{"compound": "rock-salt TiN", "space_group": "Fm-3m", "system": "-3% uniaxial strain along [001]", "method": "r²SCAN", "V/N [A^3/atom]": 9.3, "experiment": "unstrained TiN (Fm-3m): volume 9.51 Å³/atom (diffraction)"}
{"compound": "PtPdS₄", "space_group": "P2₁/c", "method": "rev-vdW-DF2", "V/N [A^3/atom]": 19.6}
{"compound": "ZrSi₂O₆", "space_group": "C222", "method": "r²SCAN", "V/N [A^3/atom]": 17.0}
{"compound": "AlGaB₂N₄", "space_group": "Amm2", "method": "MS2", "V/N [A^3/atom]": 8.3}
{"compound": "TaCo₃", "space_group": "R-3m", "system": "15 GPa", "method": "EAM (force field)", "V/N [A^3/atom]": 11.5, "experiment": "TaCo3 (R-3m) at ambient pressure: volume 12.21 Å³/atom (diffraction)"}
{"compound": "K₅LiSe₃", "space_group": "P-62m", "system": "3 GPa", "method": "PET-MAD-S 1.6 (machine-learned potential)", "V/N [A^3/atom]": 29.3}
{"compound": "InGaAlSb₃", "space_group": "P3m1", "method": "GGA-PBE", "V/N [A^3/atom]": 32.2}
{"compound": "Fe₂Mo", "space_group": "P6₃/mmc", "system": "uniaxially strained by -1% along [11-20]", "method": "CHGNet 0.3.0 (machine-learned potential)", "V/N [A^3/atom]": 12.1}
{"compound": "TiWRu₂", "space_group": "P4/mmm", "system": "+1.5% isotropic strain within the (001) plane", "method": "PET-OMAD-S (machine-learned potential)", "V/N [A^3/atom]": 14.4}
{"compound": "BaLiAgGeSe₄", "space_group": "I-4", "system": "uniaxially strained by +3% along [001]", "method": "GGA-PBEsol", "V/N [A^3/atom]": 25.7}
{"compound": "KInP2Te7", "space_group": "C2", "method": "GGA-PBEsol", "V/N [A^3/atom]": 33.5}
{"compound": "RuV₂WO₁₀", "space_group": "Pmn2₁", "method": "r²SCAN", "V/N [A^3/atom]": 15.4}
{"compound": "TiSiAs₂O", "space_group": "Cm", "method": "GGA-PBEsol", "V/N [A^3/atom]": 17.1}
{"compound": "SnPtS₂Se₂", "space_group": "Pm", "method": "LDA", "V/N [A^3/atom]": 20.5}
{"compound": "Zn₂GeTe₃", "space_group": "P3m1", "method": "rev-vdW-DF2", "V/N [A^3/atom]": 31.7}
{"compound": "MoN2", "space_group": "P63/mmc", "method": "PET-OMat-S (machine-learned potential)", "V/N [A^3/atom]": 9.6}